Simulation summary

compound, space group, system, method, volume [Å³/atom], expt.
Y2.5Er2.5Si3, "P63/mcm, no. 193", disordered solid solution, DFT (r2SCAN), 24.1, -
AgSb, Cmcm, -, r2SCAN+rVV10, 22.4, -
Bi4GeTe7, "P-3m1, no. 164", -, r2SCAN+rVV10, 33.5, -
Sr2P2Se6, "R-3, no. 148", -, r2SCAN+rVV10, 28.1, Sr2P2Se6 (P21/c): volume = 26.68 Å³/atom (diffraction)
arsenopyrite-type RuSbTe, -, -, DFT (r2SCAN), 22.3, -
Mn0.25Zr0.75Pt3, "Pm-3m, no. 221", disordered solid solution, DFT (r2SCAN), 16.0, -
RuSi0.25Ge0.75, "P213, no. 198", disordered solid solution, DFT (r2SCAN), 14.0, -
MgTaN2, I41/amd, -, DFT (r2SCAN), 10.2, -
Au0.492Pt0.508, "Fm-3m, no. 225", disordered solid solution, DFT (r2SCAN), 16.3, -
Mg0.875Cr0.125O, "Fm-3m, no. 225", disordered solid solution, DFT (r2SCAN), 9.5, -
mullite-type Ga4Bi2O9, -, -, DFT (r2SCAN), 13.0, "volume = 11.97 Å³/atom (293 K, diffraction)"
Zr-In compound ZrIn3, "I4/mmm, no. 139", -, DFT (r2SCAN), 22.4, -
CrB4, Pnnm, -, DFT (r2SCAN), 7.3, CrB4 (Immm): volume = 7.45 Å³/atom (diffraction)
titanium niobium oxide Ti5NbO12, "C2/m, no. 12", -, DFT (r2SCAN), 10.7, -
La2Sb0.25Bi0.75, "I4/mmm, no. 139", disordered solid solution, r2SCAN+rVV10, 33.6, -
Sb1.5Bi0.5Se3, "Pnma, no. 62", disordered solid solution, r2SCAN+rVV10, 28.0, -